## monoclinic CoGe, (1 0 0) surface, thickness t = 11.4 Å
PBEsol results
work function: 4.6 eV

## Pd3 Zn1 (space group P63/mmc), (0001) surface, thickness t = 4.5 Å
PBE results
work function: 4.9 eV

## Cu2 Sb2 Sr1 (space group P4/nmm), (1 0 0) surface, thickness t = 9.0 Å
r2SCAN results
work function: 4.1 eV

## NiSi (space group Pmmn), (001) surface, 9.4 Å film
PBE results
work function: 4.2 eV
experiment: NiSi (Pnma): work function = 4.84 eV (approximate value)

## orthorhombic WTe2, 2D sheet, 2-layer
PBE results
work function: 4.2 eV
experiment: WTe2 (Pmn21): work function = 4.9 eV ((001) face, laser ARPES)

## Au1 Bi2 (space group Fm-3m), (1 1 1) surface, thickness t = 4.1 Å
PBEsol results
work function: 4.1 eV

## B2 AlPd (space group Pm-3m), (1 1 0) surface, thickness t = 6.5 Å
PBE results
work function: 4.7 eV

## Se4 Sn1 Ta1 (space group P2/m), 2D sheet, 3-layer
LDA results
work function: 5.6 eV

## pyrite-type PdSe2, (0 1 0) surface, thickness t = 9.4 Å
PBE results
work function: 4.8 eV
experiment: PdSe2 (puckered pentagonal layered, Pbca): work function = 4.88 eV (film, 20 layers, Kelvin probe force microscopy)

## PdRu3 (space group Pm-3m), (111) surface, 4.4 Å film
r²SCAN+rVV10 results
work function: 5.3 eV

## Mo1 Ta1 W1 (space group Fmm2), (0 1 0) surface, thickness t = 6.9 Å
PBE results
work function: 4.8 eV

## L10 AuAg (space group P4/mmm), (1 0 1) surface, thickness t = 7.2 Å
PW91 results
work function: 4.8 eV

## C1 Si3 Sn2 (space group Imm2), (0 1 0) surface, thickness t = 17.7 Å
vdW-DF-cx results
work function: 4.4 eV

## Ti4NbRu5 (space group P4/m), (101) surface, 5.6 Å film
LDA results
work function: 3.7 eV

## Mg1 Ni2 P1 (space group Pnma), (1 0 0) surface, thickness t = 12.8 Å
PBE results
work function: 3.5 eV

## Hf1 Se1 Te1, substitutional As impurity at the Te site (As_{Te}) in a sheet, 14.3% As-doped
PBEsol results
work function: 5.1 eV

## C1 Cr1 N2 Nb2 (space group Immm), (0 0 1) surface, thickness t = 9.2 Å
PBEsol results
work function: 3.5 eV

## Co1 Cr1 Si2 (space group P21), (0 0 1) surface, thickness t = 9.1 Å
PBE results
work function: 3.9 eV

## L21 Co2FeSi, (1 1 0) surface, thickness t = 4.0 Å
LDA results
work function: 4.6 eV

## Ir1 O4 Ti1 (space group Cmmm), (1 0 0) surface, thickness t = 12.8 Å
vdW-DF-cx results
work function: 5.9 eV

## As2 Fe2 K1 (space group I4/mmm), (1 0 1) surface, thickness t = 7.2 Å
PBEsol results
work function: 3.7 eV

## ordered In0.75Ga0.25Te (space group P-1), (0 1 0) surface, thickness t = 13.9 Å
rev-vdW-DF2 results
work function: 4.2 eV

## Mo1 S2 Se2 Sn1 (space group Pm), 2D sheet, 1L nanosheet
PBE+D3(BJ) results
work function: 5.7 eV

## Ga1 Ti2 (space group P63/mmc), (10-10) surface, thickness t = 11.6 Å
PBEsol results
work function: 3.9 eV